DFT results

Crystal & Symmetry & System & Theory & Remark & m_spin(Cu) [μB] & experiment \\
\hline
paramelaconite (Cu4O3) & - & on the r2SCAN structure & PBEsol with its own U and V & - & 0.67 & ordered moment 0.46 μB (single crystal, for Cu, single-crystal neutron diffraction) \\
BaEr2CuO5 & Pnma & - & PBE+D3 & 4f moments left out & 0.54 & - \\
CuHg(SeO3)2 & P21/c, monoclinic & - & r²SCAN & - & 0.68 & - \\
T′-neodymium copper oxide & - & - & r²SCAN+U & 4f moments left out & 0.56 & ordered moment 0.46 μB (for Cu, 80 K, neutron powder diffraction) \\